Simulation summary

r²SCAN, intrinsic part, bands filled at 300 K gives BiGe2Te4 (No. 63) a spin Hall conductivity in r2SCAN with the spin along its own flow of 77 ħ/e S/cm and a spin Hall conductivity in r2SCAN of 123 ħ/e S/cm.
r2SCAN meta-GGA gives hercynite (Al2FeO4) a bulk modulus of 208 GPa. When it is measured, the bulk modulus is 210.3 GPa (single crystal, MHz ultrasonics).
r2SCAN meta-GGA gives TiTa3N4 (Pm-3m) a bulk modulus of 341 GPa.
Boltzmann transport at a constant relaxation time (r²SCAN's bands fitted to HSE06's, with spin-orbit coupling) predicts that Al2GeTe (No. 122) (temperature: 600, bands: hse06, doping: 19) has a Seebeck coefficient with 10¹⁹ electrons per cm³ at 600 K from the bands alone of -372 μV/K, a conductivity mass with 10¹⁹ electrons per cm³ at 600 K of 0.40 mₑ, a complexity factor with 10¹⁹ electrons per cm³ at 600 K of 3.4, a peak power factor with electrons at 600 K for 10 fs of 25.9 μW/(cm K²), a peak power factor with electrons at 600 K for 10 fs along the best axis of 30.5 μW/(cm K²) and a ratio of the best axis's peak power factor with electrons at 600 K to the worst axis's at that doping of 1.9.